DFT results

With RPBE, we obtain for ZB InP (+3% biaxial strain parallel to (001)) (remark: without LO-TO splitting) a top zone-centre optical mode of 263 cm-1. Measurements on unstrained InP (zinc blende (B3), F-43m) find a highest zone-centre phonon of 306.9 cm⁻¹ (confocal micro-Raman).

With GGA-PBEsol, we obtain for ordered In$_{0.625}$Ga$_{0.375}$ [Pmmm] a lattice parameter a of 3.286 Å, a unit cell dimension b of 4.187 Å, a unit-cell edge length c of 13.20 Å, a volumetric mass density of 7.164 g/cm3, a mean NN distance of 3.113 Å and a minimum first-shell distance around Ga of 3.088 Å.

With GGA-PBEsol, we obtain for NbSi$_4$TiV$_2$ [Pmmm] (-1% biaxial strain parallel to (010)) an atomic volume of 13.6 Å³ per atom.

Calculations on FeCo2Pt [P2/m] (+1.12% shear strain between [010] and [100]) with revTPSS yield an electronic DOS in a window of about ±0.2 eV centered on the Fermi energy of 0.838 states/eV per atom, an avg. Fermi velocity v$_F$ of 3.145 10⁵ m/s, a spin polarization P close to the Fermi level of -61.70 % and a highest spin moment of any atom of 2.742 μB.